How well do first-principles methods describe 4H-Si (P63/mmc)?

### Lattice constant c
| source | value | notes |
|---|---|---|
| DFT (PBEsol) | 12.59 Å | calculated |
| r2SCAN meta-GGA | 12.61 Å | calculated |
| DFT (PBE) | 12.67 Å | calculated |
| expt. | 12.586 Å | 4-layer polytype, synchrotron X-ray diffraction |
| expt. | 12.59 Å | 4H, single crystal, X-ray diffraction |

### Lattice constant a
| source | value | notes |
|---|---|---|
| r2SCAN meta-GGA | 3.838 Å | calculated |
| DFT (PBE) | 3.858 Å | calculated |
| DFT (PBEsol) | 3.836 Å | calculated |
| expt. | 3.84 Å | 4H, single crystal, X-ray diffraction |